Calculated properties

Crystal	Space group	Case	Functional	Remark	Result	experiment
Hf2TaSe4Te2	C2/m	-	r²SCAN	-	D(E) averaged from about 0.2 eV below to about 0.2 eV above E_F 0.335 states/eV per atom	-
InGa3Se4	-	sheet	r²SCAN+rVV10	doubtful	EA 3.9 eV	-
CeNi2Ge2	I4/mmm	(100) surface, 6.1 Å film	PBEsol+SOC	-	work function Φ 3.9 eV	-
Al4In4P5Sb3	No. 6	neutral Sb_P defect (site 5 of 5), simulation box of 64 atoms	mBEEF	-	theoretical max. energy gap near E_F 0.605 eV; theoretical energy separation between the highest filled and lowest empty states 0.605 eV	-
CaBaF2	No. 166	-	SevenNet-l3i5+D3(BJ) (machine-learned potential)	-	second-order elastic constant C44 15.14 GPa; Poisson's ratio ν_H in the Hill approximation 0.411; isotropic aggregate V_P 3.458 km/s; polycrystalline shear wave velocity 1.346 km/s; θ_D from elastic constants 155.0 K	-
La2SnO	P4/nmm	(100) surface, 9.4 Å film	PBEsol	-	D(E) averaged from about 0.2 eV below to about 0.2 eV above E_F 0.432 states/eV per atom	-
HfLa2CaO6	No. 146	vanadium-for-Hf substitution, site fraction 1/4	r²SCAN0	-	theoretical max. energy gap near E_F 4.201 eV; theoretical energy separation between the highest filled and lowest empty states 4.201 eV; total spin magnetic moment of the cell 1 Bohr magnetons; maximum atom-resolved spin moment 0.858 Bohr magnetons	-
Zn3CdO4	No. 121	(100) surface, 9.4 Å thick film	r²SCAN	-	theoretical minimum direct band gap 0.629 eV	Zn3CdO4 (alloy, P63mc): band gap = 2.46 eV (film, near-band-edge luminescence)